According to revPBE, the (11-20) surface of MgHgZnS3 [P3m1] (7.9 Å film) has a theoretical band gap of 1.98 eV.
According to DFT-PBE, Pb4SnSe5 [R-3m] (remark: doubtful: so small a gap may close between the k-points) has a theoretical band gap of 0.04 eV.
According to DFT-PBEsol, a (110) film of NaBi (around 12 Å thick, {100} surface in the parent cubic setting) has a theoretical band gap of 0.00 eV.
According to DFT-r2SCAN, tetragonal ordered PbSe0.5S0.5 [P4/mmm] has a theoretical band gap of 0.54 eV. Measurements on PbSe0.5S0.5 (alloy, Fm-3m) find a band gap of 0.33 eV (300 K).